DFT-r2SCAN predicts that ThIrSi3 [I4mm] has an a-axis resistivity at room temperature of 34 micro-ohm cm and a resistivity ρ_c at room temperature of 68 micro-ohm cm.
PBEsol with spin–orbit coupling predicts that ScHfN2 [P4/mmm, No. 123] has an a-axis resistivity at room temperature of 9.6 micro-ohm cm and a resistivity ρ_c at room temperature of 8.9 micro-ohm cm.
DFT-r2SCAN predicts that Zr2N [I41/amd] has an a-axis resistivity at room temperature of 47 micro-ohm cm and a resistivity ρ_c at room temperature of 44 micro-ohm cm.
DFT-r2SCAN predicts that Mg2Rh4AlGe [P4/mmm, No. 123] has an a-axis resistivity at room temperature of 3.6 micro-ohm cm and a resistivity ρ_c at room temperature of 4.0 micro-ohm cm.
DFT-r2SCAN gives TiP-type zirconium monoarsenide an a-axis resistivity at room temperature of 32 micro-ohm cm and a resistivity ρ_c at room temperature of 53 micro-ohm cm. In experiments on it, the resistivity is 393 μΩ cm (powder, 300 K, four-lead).
DFT-PBEsol predicts that L12 MnZn3 [Pm-3m] has an a-axis resistivity at room temperature of 16 micro-ohm cm, a b-axis resistivity at room temperature of 16 micro-ohm cm and a resistivity ρ_c at room temperature of 16 micro-ohm cm.
DFT-r2SCAN gives Y2ScRuGa3Ge2 [Amm2, No. 38] an a-axis resistivity at room temperature of 48 micro-ohm cm, a b-axis resistivity at room temperature of 110 micro-ohm cm and a resistivity ρ_c at room temperature of 84 micro-ohm cm.
DFT-PBEsol predicts that Fe4Ni5 [I4/mmm, No. 139] has an a-axis resistivity at room temperature of 2.6 micro-ohm cm and a resistivity ρ_c at room temperature of 2.7 micro-ohm cm.
DFT-r2SCAN gives Ti4AuInN2 [P-6m2, No. 187] an a-axis resistivity at room temperature of 32 micro-ohm cm and a resistivity ρ_c at room temperature of 65 micro-ohm cm.
DFT-PBEsol gives Sc5Rh4Si10 [P4/mbm, No. 127] an a-axis resistivity at room temperature of 200 micro-ohm cm and a resistivity ρ_c at room temperature of 46 micro-ohm cm.
DFT-r2SCAN gives YScZn2Sn2 [P63/mmc, No. 194] an a-axis resistivity at room temperature of 22 micro-ohm cm and a resistivity ρ_c at room temperature of 49 micro-ohm cm.
DFT-r2SCAN gives CaLa4Te5 [I4/mmm, No. 139] an a-axis resistivity at room temperature of 33 micro-ohm cm and a resistivity ρ_c at room temperature of 72 micro-ohm cm.
DFT-r2SCAN predicts that LaPd4In2 [I4/mmm, No. 139] has an a-axis resistivity at room temperature of 15 micro-ohm cm and a resistivity ρ_c at room temperature of 17 micro-ohm cm.
DFT-r2SCAN gives CaPdIn2 [Cmcm] an a-axis resistivity at room temperature of 17 micro-ohm cm, a b-axis resistivity at room temperature of 22 micro-ohm cm and a resistivity ρ_c at room temperature of 12 micro-ohm cm.
DFT-r2SCAN gives Sc3RhGaAl2Ge2 [Amm2, No. 38] an a-axis resistivity at room temperature of 43 micro-ohm cm, a b-axis resistivity at room temperature of 44 micro-ohm cm and a resistivity ρ_c at room temperature of 45 micro-ohm cm.
DFT-PBEsol predicts that Co2Ni [P-3m1, No. 164] has an a-axis resistivity at room temperature of 1.9 micro-ohm cm and a resistivity ρ_c at room temperature of 2.0 micro-ohm cm.